monoclinic Ti₅Cd (P2/m) was studied in r2SCAN meta-GGA, where its V/N equals 17.7 Å³/atom. Within AM05, rhombohedral LaAlF₆ (R3̄) (remark: doubtful) is found to have a hole conductivity effective mass (directional harmonic mean) of 6.155 m_0. tetragonal Ca₂MgNAs (P4/mmm) was studied in SevenNet-0 (machine-learned potential), where its C44 equals 42.90 GPa, its Poisson's ratio (Voigt–Reuss–Hill average) equals 0.265, its aggregate compressional wave velocity VP equals 6.168 km s⁻¹, its polycrystalline transverse sound velocity equals 3.487 km s⁻¹ and its θD^el equals 428.5 K. half-Heusler NbFeBi (F-43m) was studied in PET-OMat-S+D3(BJ) (machine-learned potential), where its lowest optical-branch frequency at the BZ center (negative for an imaginary mode) equals 186.1 cm-1, its lattice thermal conductivity at 300 K, averaged over x, y and z equals 21.84 W m-1 K-1 and its isotopically pure lattice thermal conductivity κ_pure at 300 K, averaged over x, y and z equals 21.87 W m-1 K-1. Within r2SCAN meta-GGA, trigonal Mg₃Hg₂ZnS₆ (P3m1) (lattice fixed to that of Cd₃Hg₂ZnS₆) is found to have a lowest optical-branch frequency at the BZ center (negative for an imaginary mode) of 23.40 cm-1. Within LDA+SOC, cubic Ba₂ZnWO₆ (Fm3̄m) is found to have a theoretical direct gap Eg,dir of 3.106 eV. Within DFT (PBEsol), LaHgPO (P4/nmm) (remark: doubtful: the gap is so narrow that the bands may be inverted) is found to have a hole conductivity effective mass (directional harmonic mean) of 0.290 m_0. hexagonal SrTe (P6₃/mmc) was studied in DFT (PBEsol), where its E_f equals -1.68 eV/atom. 2H-TaS2 (P63/mmc) (-1.5% uniaxial strain along [11-20]) was studied in BEEF-vdW, where its V/N equals 20.9 Å³/atom. Experimentally, unstrained TaS2 (P63/mmc) has a volume of 19.18 Å³/atom (diffraction). trigonal ZrVI₆ (P3̄1m) (external pressure of 8 GPa) was studied in r2SCAN+D3(BJ) (remark: not the ground state), where its lowest optical-branch frequency at the BZ center (negative for an imaginary mode) equals 65.54 cm-1. Within r2SCAN meta-GGA, MnGa (Pm-3m) is found to have a theoretical electronic band gap of 0.00 eV. Within SevenNet-l3i5 (machine-learned potential), monoclinic Au₂Ga₂Te₃Se (C2) ((001)-plane biaxial strain: -1.2%) is found to have a strain energy of 1.268 meV atom⁻¹ and a mean in-plane stress (negative in compression) of -0.560 GPa. Within DFT (PBEsol), rhombohedral Mg₂Cd₃S₃Se₂ (R3m) ((0001)-plane biaxial strain: +1.5%) is found to have a strain energy of 3.222 meV atom⁻¹ and a mean in-plane stress (negative in compression) of 1.357 GPa. Within DFT (PBEsol), orthorhombic Ba₃SSe₂ (Immm) (remark: without LO-TO splitting) is found to have a highest phonon wavenumber at q = 0 (without LO–TO splitting) of 178 cm-1. Within PET-MAD-S 1.6 (machine-learned potential), Cu4Sn (I4/m) is found to have a V/N of 13.6 Å³/atom. rhombohedral RbYSeTe (R3m) was studied in PET-MAD-S 1.6 (machine-learned potential), where its C44 equals 16.78 GPa, its Poisson's ratio (Voigt–Reuss–Hill average) equals 0.230, its aggregate compressional wave velocity VP equals 3.135 km s⁻¹, its polycrystalline transverse sound velocity equals 1.856 km s⁻¹ and its θD^el equals 189.0 K.